First-principles data

With HSE06@PBE, we obtain for a two-dimensional crystal of BiSbTe3 (R3m) (layer count 2) a calculated band gap of 0.7 eV.
With rVV10, we obtain for a (010)-oriented slab of Ca2PdCd (roughly 8 angstroms thick, using the ordered phase's crystallographic axes) a calculated band gap of 0.0 eV.
Calculations on a two-dimensional crystal of 1T-SnSe2 (layer count 2) with r2SCAN+rVV10 yield a calculated band gap of 0.9 eV. Experimentally, bulk SnSe2 (P-3m1) has a band gap of 1.0 eV.
With DFT (r2SCAN), we obtain for the (010) surface plane of CdV2O6 (C2/m) (slab thickness = 3.6 Å) a calculated band gap of 2.9 eV.
Calculations on MgMnRh4O8 (F-43m) with HSEsol yield a calculated band gap of 2.7 eV.
Calculations on vacancy-ordered double perovskite Cs2HfCl6 with HSE06@PBE yield a calculated band gap of 5.7 eV. When it is measured, the optical gap is 5.6 eV (powder, photoluminescence excitation maximum of the intrinsic 375 nm emission).
Calculations on ordered ScAuSn0.75Ge0.25 (P-43m) with DFT (r2SCAN) yield a calculated band gap of 0.3 eV.
Calculations on the (001) surface plane of Hg2P3Cl (C2/c) (slab thickness = 7.5 Å) with DFT (PBEsol) (remark: doubtful: the gap is so narrow that the bands may be crossed or inverted) yield a calculated band gap of 0.1 eV.
Calculations on ordered Zr0.5Ti0.5N (Pmmn) with RPBE yield a calculated band gap of 0.0 eV.
Calculations on ordered Mg0.5Zn0.5O (P3m1) with DFT (PBE) yield a calculated band gap of 1.7 eV. Experiment gives Mg0.5Zn0.5O (alloy) a band gap of 4.5 eV (film, metastable solid solution).
With PBE0@PBE, we obtain for Ga3AlN4 (Pm) a calculated band gap of 4.2 eV. Experiment gives Al0.25Ga0.75N (alloy, amorphous) an optical gap of 4.1 eV (film, from transmission cutoff near 300 nm, UV-visible transmission).
With hybrid DFT (HSE06), we obtain for La8O4Se3S5 (P1) a calculated band gap of 3.1 eV.